Q: What does DFT-PBEsol give for rutile-type manganese difluoride (remark: not the ground state)?
A: The volume is 13.2 Å³ per atom.
Measurements on it find a volume of 13.11 Å³/atom (diffraction).

Task: estimate the DFT-PBE result for Ni6Al7In2 in R3 (+1.2% uniaxial strain along [1-100]).
Answer: volume 14.9 Å³ per atom